First-principles data

MnPdP(100) slab (space group P4/nmm, No. 129), film thickness 9.1 Å
functional: HSE12s
electronic DOS in a window of about ±0.2 eV centered on the Fermi energy: 0.334 states/eV per atom
near-EF spin polarization: 38.23 %
highest spin moment of any atom: 4.268 μB

rutile GeO2 (space group P4_2/mnm, No. 136), Nb substituting for Ge, substitution level 1/8
functional: HSE06
calculated largest gap near EF: 2.131 eV
calculated occupied-unoccupied gap: 1.281 eV
net magnetic moment of the simulation cell (spin only): 1 μB
highest spin moment of any atom: 0.774 μB
measured: undoped GeO2 (rutile, P42/mnm): band gap = 4.68 eV (10 K, optical absorption)

BaSe3 (space group Cmcm), (001) surface, 5.8 Å film
functional: r2SCAN+D4
surface formation energy: 0.26 J/m^2

Zr3TaN2 (space group Cmcm), (100) surface, 11.4 Å film
functional: r2SCAN
workfunction: 3.32 eV

Cd4HgS3Se2(010) slab (space group R3m, No. 160), film thickness 8.4 Å
functional: HSE12s
ionization potential: 6.48 eV

ZrTaSn2S8 (space group P2/m)
functional: rev-vdW-DF2
electronic DOS in a window of about ±0.4 eV centered on the Fermi energy: 0.251 states/eV per atom

HfZrTi3N5 (space group I4mm, No. 107), neutral missing Ti atom (site 1 of 3), relative to the pure elements, supercell of 50 atoms
functional: r2SCAN
formation enthalpy: 2.04 eV

CsMgBr3 (space group P6_3/mmc, No. 194), neutral missing Mg atom, periodic cell with 30 atoms
functional: r2SCAN+D3(BJ)
net magnetic moment of the simulation cell (spin only): 2 μB
highest spin moment of any atom: 0.181 μB

Ni8BC3 (space group P422, No. 89)
functional: SCAN
remark: doubtful: it includes the strain energy of another functional's geometry
E_form: 0.29 eV atom⁻¹

FeSeO4(100) slab (space group Pmn2_1, No. 31), film thickness 11.9 Å
functional: PBEsol+DMFT
remark: not the ground state
maximum long-time d-shell magnetic moment in the paramagnetic phase: 3.878 μB
largest unscreened (instantaneous) d-shell local moment: 3.896 μB

Ag3AsS4 (space group Pmn2_1, No. 31), Br substituting for S (site 1 of 3), substitution level 1/16
functional: PBEsol
remark: doubtful
net magnetic moment of the simulation cell (spin only): 0.480 μB
highest spin moment of any atom: 0.064 μB

VPdAu(110) slab (space group I4mm, No. 107), film thickness 7.8 Å
functional: MVS
remark: doubtful
electronic DOS in a window of about ±0.2 eV centered on the Fermi energy: 0.827 states/eV per atom
near-EF spin polarization: 19.84 %
highest spin moment of any atom: 2.205 μB